Calculated properties

argutite (germanium(IV) oxide)
functional: PET-OMAD-S (machine-learned potential)
V/N: 9.4 Å^3/atom
measured: volume 9.22 Å³/atom (diffraction)

Ag [Fm-3m], -1.5% biaxial strain in the (001) plane
functional: PBEsol
remark: doubtful: the k-mesh, or the interpolation on it, may be too coarse
V/N: 16.5 Å^3/atom
measured: unstrained Ag (Fm-3m): volume 17.06 Å³/atom (diffraction)

Hf2TaNbC4 [P4/mmm]
functional: optB88-vdW
V/N: 11.7 Å^3/atom

TiNbCN [P4/mmm]
functional: PBE
V/N: 10.6 Å^3/atom

GeSiC2 [#160], biaxially strained by +0.8% in the (0001) plane
functional: SCAN
V/N: 11.8 Å^3/atom

MoTa [#123], superlattice with 3/3 periodicity
functional: PBE
V/N: 16.9 Å^3/atom

SrAs2O6 [#162]
functional: PET-OMat-S (machine-learned potential)
V/N: 13.0 Å^3/atom

Pd (palladium), ε_[001] = -1.2%, uniaxial
functional: PET-OMat-S (machine-learned potential)
V/N: 15.3 Å^3/atom
measured: unstrained Pd (Fm-3m): volume 14.75 Å³/atom (diffraction)

B2 PtSc
functional: PBE
V/N: 18.0 Å^3/atom
measured: volume 17.45 Å³/atom (diffraction)

hcp lutecium
functional: PBE
V/N: 29.2 Å^3/atom
measured: volume 29.50 Å³/atom (diffraction)

CaF2 (calcium difluoride) [#225], under 8 GPa pressure
functional: PBEsol
V/N: 12.3 Å^3/atom
measured: CaF2 (Fm-3m) at ambient pressure: volume 13.58 Å³/atom (diffraction)

rock-salt barium monoselenide, under 3 GPa pressure
functional: optB88-vdW
V/N: 34.8 Å^3/atom
measured: BaSe (Fm-3m) at ambient pressure: volume 35.94 Å³/atom (diffraction)

wurtzite carborundum, biaxially strained by +2% in the (0001) plane
functional: GFN1-xTB (tight binding)
V/N: 11.7 Å^3/atom
measured: unstrained SiC (P63mc): volume 10.34 Å³/atom (diffraction)

AlN (aluminium nitride), biaxially strained by +1% in the (0001) plane
functional: PBE+D3(BJ)
V/N: 10.6 Å^3/atom
measured: unstrained AlN (P63mc): volume 10.43 Å³/atom (diffraction)

wurtzite cadmium(II) selenide
functional: PBEsol
V/N: 28.3 Å^3/atom
measured: volume 28.05 Å³/atom (diffraction)

CuPt-ordered AlInP2
functional: PBEsol
V/N: 22.8 Å^3/atom